When SnPS3 (R-3) is calculated with rev-vdW-DF2, the volume is 24 Å³ per atom. Measurements on SnPS3 (P21/c) find a volume of 22.66 Å³/atom (diffraction).
When InGa3Al4P6As2 (Cm) is calculated with PET-OMAD-S (machine-learned potential), the volume is 22 Å³ per atom.
When cubic CdTe is calculated with GGA-PBE, the volume is 36 Å³ per atom. Experiment gives it a volume of 34.01 Å³/atom (diffraction).
We ran PET-OMat-S (machine-learned potential) on In3Al2ScN6 (P2/m, #10) and found that its volume is 11 Å³ per atom.
When TaNb3 (Fm-3m) is calculated with GGA-PBEsol, the volume is 18 Å³ per atom.
We ran PET-OMat-S+D3(BJ) (machine-learned potential) on Na3PS4 (I-43m, #217) and found that its volume is 20 Å³ per atom. Experimentally, Na3PS4 (P-421c) has a volume of 21.44 Å³/atom (300 K, diffraction).
We ran GGA-PBEsol on alpha-WO3 (P4/nmm, #129) and found that its volume is 14 Å³ per atom. When it is measured, the volume is 13.83 Å³/atom (diffraction).
We ran GGA-PBEsol on PdAg3 (P-6m2) and found that its volume is 16 Å³ per atom.
We ran r²SCAN on Ir3TeSe5 (Cm, #8) and found that its volume is 20 Å³ per atom.
When MoV2TaO6 (R3, #146) is calculated with GGA-PBEsol (remark: doubtful), the volume is 10 Å³ per atom.
We ran MACE-MPA-0 (machine-learned potential) on BaSrHfZrO6 (Pmmm) and found that its volume is 15 Å³ per atom.
When Al3GaAs4 (P-43m) is calculated with GGA-PBEsol, the volume is 23 Å³ per atom.
We ran GFN1-xTB (tight binding) on SnGeSi10 (Pm, #6) and found that its volume is 23 Å³ per atom.
We ran GGA-PBEsol on ZrSiC2 (P63mc, #186) and found that its volume is 13 Å³ per atom.
When Sn2GeSi3N8 (Pm, #6) is calculated with GGA-PBE, the volume is 13 Å³ per atom.
When BiSr2Ba2Sb (Imm2, #44) is calculated with LDA, the volume is 39 Å³ per atom.